Computed values

Within vdW-DF-cx, ZnGeN2 in R3m is found to have a C44 of 69.74 GPa.
InS in C2/m ((001) plane strained biaxially by +0.5%) was studied in PBE+D3(BJ) (remark: without LO-TO splitting), where its highest phonon wavenumber at q = 0 (without LO–TO splitting) equals 288 1/cm. Experiment gives unstrained InS (Pnnm) a highest zone-centre phonon of 317.6 cm⁻¹ (single crystal, 300 K, Raman scattering).